Calculated properties

| Compound | Space group | Case | experimental value | Method | Result |
|---|---|---|---|---|---|
| ordered Zr₀.₅Ti₀.₅Te₂ | #10 | - | - | HSE12s | theoretical energy gap 0.00 eV |
| AlBP₂ | #160 | uniaxial strain ∥ [0001]: +1% | - | r2SCANh | average volume per atom 16.0 Å³ per atom |
| calcium bismuth oxide CaBi₂O₆ | #162 | - | - | r2SCAN | E_form -1.50 eV atom⁻¹ |
| lanthanum tantalum oxide LaTaO₄ | #36 | uniaxial strain ∥ [010]: +1% | unstrained LaTaO4 (monoclinic P21/c): electronic permittivity = 4.63 (ceramic, 300 K, infrared reflectivity fit) | r2SCAN+D3(BJ) | ε∞ (isotropic average) 4.682; mean long-wavelength refractive index 2.164 |